Calculated properties

crystal  space group  method  remark  result  measured
Ti₅CuSb₃  P6₃/mcm, no. 193  PBEsol, quasi-harmonic to first order  -  PBEsol mean coefficient of linear thermal expansion (CLTE) between 300 and 1000 K 11.3 ×10⁻⁶ K⁻¹; α_L (directional mean, 300 K, PBEsol) 10.5 ×10⁻⁶ K⁻¹; average Grüneisen parameter at 300 K (PBEsol) 1.78; PBEsol thermal pressure coefficient at 300 K 4.08 MPa/K  -
Y₂Ti₃MoO₁₂  P2₁, no. 4  r2SCAN  without LO-TO splitting  highest phonon wavenumber at q = 0 (without LO–TO splitting) 885 cm-1  -
La₃BeCl₃  Pm-3m, no. 221  PBEsol  -  ρ(300 K) 60.1 uOhm cm  -
CaPdCd₂  Pnma, no. 62  r2SCAN, for the best-conducting or the mean polarisation  -  lowest plasmon energy for the most conductive or the average polarisation 8.43 eV  -
NbSe2Cl2  C2/m  r2SCAN+D4  -  closest approach in energy of the top valence band to the next lower band around the VBM 0.87 eV; minimum eigenvalue of the hole effective-mass tensor 0.84 m0; highest hole effective mass in any crystal direction 6.93 m0; splitting between the top two valence bands at the VBM 1.10 eV; average in-plane electron effective mass 0.82 m0  -
MoGaB  Cmcm, no. 63  a learned potential, Reuss's bound at 300 K, on a structure that the potential relaxed and DFT didn't  -  K_R (300 K, MLIP) 211 GPa  -
AuHS  C2/m, no. 12  r2SCAN, of the electrons alone  -  birefringence magnitude 0.435; refraction index 2.334  -
ScIrSn₄  P4/nbm, no. 125  r2SCAN  -  E_f -0.35 eV atom⁻¹  -
Ac₂AgGa₇  P-4m2, no. 115  r2SCAN  -  mass per unit volume 8.09 g/cc; formation energy ΔE_cp relative to the most competing phases -3 meV/atom; atomization energy per atom 3.53 eV atom⁻¹; D(E_F) 0.20 per eV per atom  -
Ba₅SrPtHg₂  I4mm, no. 107  r2SCAN  -  net spin moment 0.00 μ_B/atom  -
BaAlSiH  P3m1, no. 156  G0W0@r2SCAN (with r2SCAN's spin-orbit coupling added)  -  computed spin-orbit-corrected G0W0 minimum direct gap 1.69 eV; computed ΔE_g (direct minus fundamental, SOC-corrected G0W0) 0.37 eV  -
WSb₂O₆  Fmm2, no. 42  HSE06  -  computed E_g^dir 3.35 eV  WSb2O6 (P-1): band gap = 2.38 eV (nanostructure, UV-vis absorption edge of a suspension)